First-principles data

rSCAN gives Fe$_2$InSb (iron indium antimonide) (P$\bar{6}$m2, no. 187) (remark: doubtful: it includes the strain energy of another functional's geometry) a formation energy of 0.07 eV atom⁻¹. DFT (PBEsol) predicts that WMoN2 (Pmm2) (+1.5% uniaxial strain along [010], other dimensions held) has a DOS near E$_F$ (about ±0.2 eV) of 0.521 states/eV per atom, a mean magnitude of the group velocity on the Fermi surface of 5.397 10⁵ m/s, a strain energy per atom of 5.074 meV atom⁻¹ and an applied uniaxial stress (σ > 0 for tension) of 11.16 GPa. PBE0@PBE gives willemite-II trisilicon tetranitride (I$\bar{4}$3d, no. 220) a calculated direct gap E$_g$,dir of 6.436 eV. As measured, Si3N4 (Fd-3m) has a band gap of 5.05 eV. DFT (PBEsol) predicts that Ba$_2$BiTaO$_6$ (barium bismuth tantalum oxide) (P2$_1$/c, no. 14) has a formation energy of -2.49 eV atom⁻¹.